DFT results

At the r²SCAN level, ZnMgCdO₃ (P1) shows a ΔH_f of -1.89 eV/atom. According to GGA-PBEsol, a neutral Cu vacancy in CuSe2 (Pnnm) (24-atom cell) has a mean outward NN displacement Δr around the defect of -0.024 Å and a maximum host-atom displacement of 0.084 Å. According to GGA-PBEsol, the (100) surface of Cu3Se2 (P-421m) (9.4 Å film) has a γ_surf of 1.15 J/m². At the PET-OMAD-S (machine-learned potential) level, V₂Ti₈C₃N₃ (P3m1) shows a VRH shear modulus G of 65.82 GPa, a Hill-averaged Young's modulus of 177.0 GPa, an elastic stiffness c11 of 324.8 GPa, an elastic stiffness c12 of 162.5 GPa, an elastic stiffness c13 of 102.1 GPa and an elastic stiffness c33 of 328.0 GPa. According to GGA-PBE, P replacing S in Cu₃AuOS (R3m) (1 in 4) has a ΔE_sub of 1.02 eV. According to GGA-PBE, the (100) CoSbO₄ surface (I4̄m2) (5.9 Å film) has a nearest-neighbor distance averaged over all atoms of 1.900 Å, a film thickness (nucleus to nucleus) of 4.588 Å and a shortest nearest-neighbor distance of 1.757 Å. Experiment gives undoped CsSb2S4 (P-1) an optical gap of 2.05 eV (at an unstated temperature). At the PBE0 level, a neutral Cs monovacancy in CsSb₂S₄ (P1̄) (28-atom cell) (remark: doubtful) shows a calculated maximum gap around the Fermi energy of 2.020 eV. According to GGA-PBEsol, Zr replacing Nb in gamma′-Co₃Nb (1 in 8) has a ΔE_sub of 0.10 eV. At the LDA level, In₁₂P₆BiSb₄As (Cm) shows a calculated energy band gap of 0.00 eV. According to GGA-PBE, the (001) Sn₂CuAu surface (Pnnm) (4.4 Å film) has a work function φ of 4.30 eV. At the GGA-PBE level, the (110) zinc blende Sn₀.₅Ge₀.₅ surface (6.6 Å film, hydrogen-capped) shows an electron affinity χ of 3.82 eV. According to GGA-PBE, TaWMo2P4 (Pmm2) (under -0.8% of biaxial strain in the (001) plane (on the ordered crystal's own axes)) has a DOS near E_F (about ±0.4 eV) of 0.381 states/eV per atom. At the HSE06@PBE level, the (112̄0) MoSnCdO₆ surface (P312) (8.0 Å film) shows an ionization energy of 8.58 eV. At the GGA-PBE level, the (111) surface of L12 ScIr3 (Pm-3m) (6.7 Å film) (remark: doubtful: it includes the strain energy of another functional's geometry) shows a γ_surf of 2.25 J/m². At the optB88-vdW level, a sheet of TiSSe (P3m1) (2 layers) shows a work function φ of 5.64 eV. According to SCAN, Nb substituting for Sn (next to 6 S) in Sn3S4Se2 (P-3m1) (1 in 12) has a calculated HOMO-LUMO energy gap ΔE_HL of 0.000 eV.